Computed values

Ir1 Ni2 Si4 V2 (P3m1, no. 156), -2% uniaxial strain along [0001] | vdW-DF-C09 | DOS within ~0.2 eV of E_F: 0.543 states/eV per atom | spin polarization ratio near the Fermi energy: 33.93 % | largest atomic spin magnetic moment: 0.676 μB
Pt5 S2 Se4 Te4 (P3m1, no. 156) | rev-vdW-DF2 | theoretical energy gap: 0.0 eV
Ag1 In5 Y6 (Cmmm, no. 65), -0.8% uniaxial strain along [001] | r2SCAN meta-GGA | average volume per atom: 26 Å^3/atom
Ba2 O5 Sc2 (Pbam, no. 55), at 2 GPa | r2SCAN meta-GGA | absorption edge at α = 10 μm⁻¹: 4.821 eV | reflectance (589 nm): 12.76 % | refractive index n (λ = 589 nm): 2.111 | extinction coefficient k at 589 nm: 0.000 | refractive index n (λ = 193 nm): 2.416 | extinction coefficient k at 193 nm: 1.171
Cl1 Ge1 H3 (Cmc21, no. 36) | r2SCAN+D3(BJ) (remark: without LO-TO splitting) | highest-frequency Γ mode without LO–TO splitting: 2228 cm-1
Ag1 Al4 Cu2 Ir1 (P3m1, no. 156), +1.6% uniaxial strain along [0001] | HSEsol | theoretical energy gap: 0.0 eV
2H-CuAlO2 | HSE06 hybrid DFT | average volume per atom: 10 Å^3/atom; vs experiment: volume = 9.99 Å³/atom (diffraction)
Ga4 Sc1 Ta2 (I4/mmm, no. 139) | r2SCAN+rVV10 | ΔE_f: -0.4 eV/atom
Ag8 Ni1 (I4/mmm, no. 139) | PET-OMat-S (machine-learned potential) | average volume per atom: 17 Å^3/atom
C2 Ge1 Si3 (Cm, no. 8) | GGA-PBEsol | theoretical energy gap: 0.0 eV
Ge4 Ni1 Pd2 Pt1 (Pm, no. 6), +1.5% uniaxial strain along [001] | GGA-PBEsol | average volume per atom: 15 Å^3/atom
Sc2Al3SiGe (P-1), P-1 order with 100% unlike pairs | GGA-PBEsol | DOS within ~0.4 eV of E_F: 0.305 states/eV per atom | total energy with respect to the Cm-ordered phase: 0.639 meV/atom
Fe1 In1 Ru1 Ta1 (F-43m, no. 216) | r2SCAN+rVV10 (remark: doubtful: the gap is so narrow that the bands may be crossed or inverted) | theoretical smallest direct gap: 0.129 eV
Co1 Fe1 Ru4 Sc6 (P4/mmm, no. 123), +3% uniaxial strain along [100] | DFT-LDA | magnetic moment per atom: 0.1 μB per atom
GeBi2Te4 (R-3m), +1% biaxial strain in the (10-10) plane | r2SCAN+rVV10 | strain along the (10-10) plane normal: -0.554 %
Ba1 P2 Ti1 (R-3m, no. 166) | r2SCAN+SOC | DOS within ~0.2 eV of E_F: 0.220 states/eV per atom | Fermi-surface average of v_F: 4.862 10⁵ m/s
Cd1 Pb2 Sn1 Te4 (R3m, no. 160) | MS-B86bl | theoretical smallest direct gap: 0.609 eV
Ag1 Ba4 Mg1 Sn4 (Cm, no. 8) | vdW-DF2 | DOS within ~0.2 eV of E_F: 0.476 states/eV per atom
S5 Se2 Te1 Zr4 (P3m1, no. 156), at 6 GPa | HSE06+D3(BJ) (remark: doubtful: the average over energy may be far from the value at the Fermi level itself, and can even change the other way) | DOS within ~0.4 eV of E_F: 0.226 states/eV per atom
Au3 Ca2 In2 Pd1 (P3m1, no. 156), +2% biaxial strain in the (0001) plane | TM | DOS within ~0.2 eV of E_F: 0.481 states/eV per atom
Ba1 F6 Mo1 (R-3, no. 148) | GGA-PBEsol | magnetic moment per atom: 0.2 μB per atom
Mg1 Mn1 Rh2 (Fm-3m, no. 225), on the lattice of MgTaRh2 | r2SCAN meta-GGA | bulk modulus K: 108 GPa
MnRhAgSn (F-43m) | r2SCAN meta-GGA | magnetic moment per atom: 1.1 μB per atom
Cr1 N4 Ru1 V2 (P3m1, no. 156), -3.6% uniaxial strain along [1-100], other dimensions held | GGA-PBEsol | DOS within ~0.2 eV of E_F: 0.565 states/eV per atom | strain energy per atom: 22.54 meV/atom | uniaxial stress (tension positive): -24.21 GPa
Mg2CdZn2Se5 (I-4m2) | r2SCAN meta-GGA | CBM effective mass: 0.16 m_e
Co6 Hf1 Si6 Zr2 (C2/m, no. 12), +5.4% shear strain between [010] and [001] | r2SCAN meta-GGA | DOS within ~0.4 eV of E_F: 0.515 states/eV per atom | strain energy per atom: 17.83 meV/atom | shear stress: 8.027 GPa
Al9 Mo4 Ni1 Ru2 (P4mm, no. 99) | PET-OMat-S (machine-learned potential) | average volume per atom: 15 Å^3/atom
Cd6S2Se3Te (Cm), -1.6% biaxial strain in the (001) plane | HSE06 hybrid DFT | theoretical energy gap: 1.2 eV
I1 N3 O3 Ru1 (P63mc, no. 186), on the lattice of RuN3O3Br | HSE06+D3 (remark: doubtful) | CBM effective mass: 6.84 m_e
C4H8I4Sn (P-421c, no. 114) | optPBE-vdW | average volume per atom: 20 Å^3/atom; vs experiment: volume = 19.25 Å³/atom (298 K, diffraction)
Fe1 Ga4 Sc2 Sn2 (I4/mmm, no. 139), +1.5% biaxial strain in the (001) plane, other dimensions held | r2SCAN meta-GGA | average nearest-neighbor distance ⟨d_NN⟩: 2.673 Å | distance from gallium to the closest atom in its first coordination shell: 2.480 Å | longest Ga bond length in the first coordination shell: 3.056 Å
Hf1 Si4 Ti1 (F222, no. 22), +1.2% biaxial strain in the (001) plane | r2SCAN meta-GGA | DOS within ~0.2 eV of E_F: 0.329 states/eV per atom | average in-plane stress (σ_xx + σ_yy)/2 (tensile > 0): 3.555 GPa